Computed values

Experiment gives SiZrO4 (body-centred tetragonal, I41/amd) at ambient pressure a band gap of 6.5 eV (approximate). We ran PBE0@PBE on reidite (SiZrO4) (space group I41/a) (at 3 GPa) and found that its calculated bandgap is 7.28 eV.

Experiment gives MgO (Fm-3m) a band gap of 7.7 eV (approximate). We ran SCAN on wurtzite MgO (space group #186) and found that its calculated bandgap is 4.20 eV.

We ran DFT (PBE) on IrPtPd2Si4 (space group #6) and found that its calculated bandgap is 0.00 eV.

When MgSe (F-43m) is measured, the band gap is 4.05 eV (zinc blende, 300 K). When zinc blende MgSe is calculated with DFT (PBE), the calculated bandgap is 2.54 eV.

We ran PBE0@PBE on Sr2HfZrO6 (space group #87) and found that its calculated bandgap is 6.39 eV.

When HfMoO5 (space group Pmn21) (at 4 GPa) is calculated with HSE06@PBE, the calculated bandgap is 2.35 eV.

We ran DFT (PBEsol) on SrNi5 (space group #191) and found that its calculated bandgap is 0.00 eV.

In experiments on unstrained AgFeO2 (3-layer polytype, R-3m), the optical gap is 1.82 eV (powder, diffuse reflectance). When AgFeO2 (space group #166) (+4.5% [1-100] uniaxial strain, lateral dimensions fixed) is calculated with WC, the calculated bandgap is 0.00 eV.

We ran DFT-LDA on PdAs2S6 (space group #12) (in the unit cell of PdSb2S6) and found that its calculated bandgap is 0.00 eV.

When Te2MoO9 (space group #65) is calculated with HSE06@PBE, the calculated bandgap is 1.48 eV.

We ran DFT (PBEsol) on Ti2TaAl3 (space group #47) (+2% (100) biaxial strain) and found that its calculated bandgap is 0.00 eV.

In the lab, unstrained BN (phase not stated) shows a band gap of 6.4 eV (300 K, indirect). We ran HSE06@PBE on BN (space group Fmm2) (-2% uniaxial strain along [010]) and found that its calculated bandgap is 4.47 eV.